Simulation summary

- LuYSc2O6 (space group R32, no. 155): PBE harmonic mean of the directional hole effective masses 0.767 m_e
- GeSc2Te4, sheet: MACE-MPA-0 (machine-learned potential) (remark: without LO-TO splitting) highest phonon wavenumber at q = 0 (without LO–TO splitting) 215 1/cm
- MgCd2Zn3O6 (space group P3m1, no. 156), (0001) biaxial strain, ε = +1%: MACE-MPA-0 (machine-learned potential) volume 14.0 A^3/atom
- Co3PdSi4 (space group R3), -1% biaxial strain in the (10-10) plane: PBE DOS near EF (about ±0.2 eV) 0.416 states/eV per atom
- Ru2CoPtSi8 (space group P4mm, no. 99): MACE-MPA-0 (machine-learned potential) c44 61.00 GPa
- LiInBr4 (space group Cmmm): GW (G0W0@PBE) calculated band gap 3.14 eV
- Mo4Se7Te (space group Pm): SevenNet-0+D3(BJ) (machine-learned potential) B0 58 GPa
- TiPS3, atomically thin sheet: LDA (remark: doubtful) D(EF) 0.696 states/eV per atom, largest local magnetic moment (spin contribution) 0.000 μ_B, spin polarization P close to the Fermi level 40.79 %
- ordered Ti0.5Zr0.5C (space group P4/mmm, no. 123): PBEsol volume 11.4 A^3/atom
- In5AlN6 (space group Cm, no. 8): GFN1-xTB (tight binding) volume 16.5 A^3/atom
- LiAuCl2 (space group P4/mmm): PET-OMat-S (machine-learned potential) (remark: without LO-TO splitting) highest phonon wavenumber at q = 0 (without LO–TO splitting) 206 1/cm
- ordered Si0.5Sn0.5 (space group F-43m, no. 216): WC volume 26.9 A^3/atom
- Co3NiSi8 (space group C2/m, no. 12), uniaxial [001] strain of -2.4%: GFN1-xTB (tight binding) volume 13.8 A^3/atom
- hcp Rh (space group P6_3/mmc, no. 194): TPSS volume 13.9 A^3/atom; vs observed: Rh (Fm-3m): volume = 13.75 Å³/atom (diffraction)
- HfZrN (space group Cmmm, no. 65), (100) biaxial strain, ε = -1.6%: PBEsol lattice constant a 7.536 Å, cell length b 7.491 Å, unit-cell parameter c 3.195 Å, ρ_calc 10.45 g/cm^3, average nearest-neighbour interatomic distance 2.216 Å, min. N–1NN distance 2.212 Å
- NaCuS (space group P4/nmm, no. 129): r2SCAN lowest Γ-point phonon frequency excluding acoustic modes (imaginary reported as negative) 83.06 1/cm